According to rMS-RPBEl, SnZnBr6 (R-3) has a calculated band-gap energy of 1.1 eV.
According to HSEsol, Zn4CdMgO6 (P3) (under biaxial strain of +3% in the (0001) plane) has a calculated band-gap energy of 2.4 eV.
According to B3LYP, 3R-ScAgO2 has a calculated band-gap energy of 3.8 eV. In the lab, it shows an optical gap of 3.8 eV (powder, diffuse reflectance).
At the HSE level, alpha-Sn (Fd-3m) (+4.5% shear strain between [001] and [110]) shows a calculated band-gap energy of 0.0 eV. In experiments on unstrained Sn (Fd-3m), the band gap is 0 eV (at an unstated temperature).
According to HISS, Cu2Ag2EuBaGe4 (C222) (ε_[001] = +1%, uniaxial) has a calculated band-gap energy of 0.0 eV.
At the HSEsol level, Al4NiMoRu2 (P4mm) shows a calculated band-gap energy of 0.0 eV.
According to r²SCAN, orthorhombic NiGe (Pnma) (under +3.6% shear between [100] and [001]) has a calculated band-gap energy of 0.0 eV.
At the GGA-PBEsol level, Ni5CrC2N2 (Cm) (P = 3 GPa) shows a calculated band-gap energy of 0.0 eV.
At the r²SCAN level, VBaS2H (P4/mmm) shows a calculated band-gap energy of 0.0 eV.
According to GGA-PBEsol, RuCr3V2 (R-3m) (at the lattice parameters of Ta2Cr3Ru) has a calculated band-gap energy of 0.0 eV.
According to r²SCAN+SOC, Cu8Hg (I4/mmm) has a calculated band-gap energy of 0.0 eV.
At the HSE level, Co2Ti5Ta (P-4m2) shows a calculated band-gap energy of 0.0 eV.
According to HSE, LuZnPO (R-3m) (+2.4% uniaxial strain along [0001]) has a calculated band-gap energy of 1.6 eV.
According to GGA-PBEsol, Sn2Cd2STe3 (P4mm) has a calculated band-gap energy of 0.0 eV.
According to HISS, Al4CoCu2 (P4/mmm) has a calculated band-gap energy of 0.0 eV.
According to HSE, In3Ga4Sb3As4 (R3m) has a calculated band-gap energy of 0.0 eV.